{"formula": "Ca3La4", "sg": "I4/mmm", "xc": "PBEsol", "frequency of the lowest Γ-point optical mode (negative values denote imaginary frequencies) [cm^-1]": 30.35}
{"formula": "BeAg2GeS4", "sg": "I-4", "case": "Bi replacing Ge (BiGe), substituted fraction x = 1/4", "xc": "r²SCAN", "a [Å]": 5.686, "c-axis lattice parameter [Å]": 10.10, "average distance from the dopant site to its 4 nearest neighbors [Å]": 2.597, "volume change per atom [%]": 3.297}
{"formula": "Ba2RhPdGa", "sg": "P4/nmm", "case": "neutral Ga vacancy (VGa), 30-atom cell, chemical potentials of the pure elements", "xc": "PET-OMAD-S (machine-learned potential)", "ΔE_f [eV]": 2.08}
{"formula": "(10-10)-oriented Cd5ZnSe6 surface", "sg": "P31m", "case": "6.4 Å thick layer", "xc": "EV93", "electron affinity (EA) [eV]": 3.41}
{"formula": "Zr3Co4Si4", "sg": "Immm", "xc": "MACE-MPA-0 (machine-learned potential)", "average volume per atom [Å³ per atom]": 14.3}
{"formula": "(010)-oriented BaPt2AsSb surface", "sg": "P21/m", "case": "9.3 Å thick layer", "xc": "MVS", "density of states N(E) averaged over approximately E_F ± 0.2 eV [states/eV per atom]": 0.372}
{"formula": "Hf3Pd2NiGaAl2", "sg": "Amm2", "xc": "PBEsol", "remark": "without LO-TO splitting", "maximum zone-center phonon frequency (no LO-TO splitting) [cm^-1]": 305}
{"formula": "Y4CuZn2Ga", "sg": "R-3m", "case": "Mg substituting for Zn, 1 in 8", "xc": "r2SCAN+SOC", "density of states N(E) averaged over approximately E_F ± 0.4 eV [states/eV per atom]": 0.738}
{"formula": "CaMn4Ge6", "sg": "I-42m", "xc": "PBEsol", "net magnetization [Bohr magnetons per atom]": 0.54}
{"formula": "Ta4CoP", "sg": "I422", "case": "C replacing P (CP), substituted fraction x = 1/4", "xc": "HSE06", "density of states N(E) averaged over approximately E_F ± 0.4 eV [states/eV per atom]": 0.447}
{"formula": "Ca3InGa", "case": "slab model of the (001) surface, t_film ≈ 8 Å, surface ∥ parent {110}_tet", "xc": "HISS", "theoretical E_g [eV]": 0.00}
{"formula": "(10-10)-oriented silica surface", "sg": "R32", "case": "4.6 Å thick layer", "lab value": "SiO2 (amorphous): ionisation energy 9.4 eV", "xc": "PBEsol", "VBM depth below vacuum [eV]": 7.16}
{"formula": "ScPd2In7", "sg": "I4/mmm", "case": "(100) surface, 9.0 Å film", "xc": "PBEsol", "electron work function [eV]": 4.37}
{"formula": "double perovskite Ca2FeMoO6", "lab value": "ordered moment 4 μB (for Fe, neutron diffraction)", "xc": "PBEsol", "density of states N(E) averaged over approximately E_F ± 0.4 eV [states/eV per atom]": 0.249, "spin polarization near the Fermi level [%]": -88.56, "highest spin magnetic moment among all atomic sites [μB]": 3.549}
{"formula": "Ti2Ta2Co", "sg": "I4/mmm", "xc": "PBEsol", "a [Å]": 3.102, "c-axis lattice parameter [Å]": 16.01}
{"formula": "(001)-oriented Ca5Au2 surface", "sg": "C2/c", "case": "11.4 Å thick layer", "xc": "PBEsol", "electron work function [eV]": 2.95}
{"formula": "La3UAs4", "sg": "Pm-3m", "xc": "r²SCAN", "average volume per atom [Å³ per atom]": 28.9}
{"formula": "InAl3As4", "sg": "P3m1", "case": "(11-20) surface, 8.2 Å film", "xc": "PBEsol", "surface energy σ [J/m^2]": 0.63}
{"formula": "YRhPt", "sg": "Imma", "xc": "r2SCAN+SOC", "density of states N(E) averaged over approximately E_F ± 0.4 eV [states/eV per atom]": 0.699}
{"formula": "Pd4Fe7PtCo4Ni4", "sg": "I4mm", "xc": "PBEsol", "density of states N(E) averaged over approximately E_F ± 0.4 eV [states/eV per atom]": 0.969, "spin polarization near the Fermi level [%]": -52.86, "highest spin magnetic moment among all atomic sites [μB]": 3.220, "E_mix (ref. PdFe2CoNi and PdPt2CoNi, both P4mm) [meV/atom]": -18.24}
{"formula": "AlHfNbO6", "sg": "P42nm", "xc": "r²SCAN", "hole effective mass m_h* harmonically averaged over directions [mₑ]": 1.961}
{"formula": "(11-20)-oriented C40 tantalum disilicide surface", "case": "10.3 Å thick layer", "xc": "PET-MAD-S 1.6 (machine-learned potential)", "surface energy σ [J/m^2]": 2.31}
{"formula": "Au5In", "sg": "R32", "case": "Sn replacing In (SnIn), substituted fraction x = 1/4", "xc": "HSE06", "remark": "doubtful", "density of states N(E) averaged over approximately E_F ± 0.4 eV [states/eV per atom]": 0.266}
{"formula": "NbTi2SiC4", "sg": "P3m1", "xc": "PET-OMAD-S (machine-learned potential)", "bulk elastic modulus [GPa]": 176}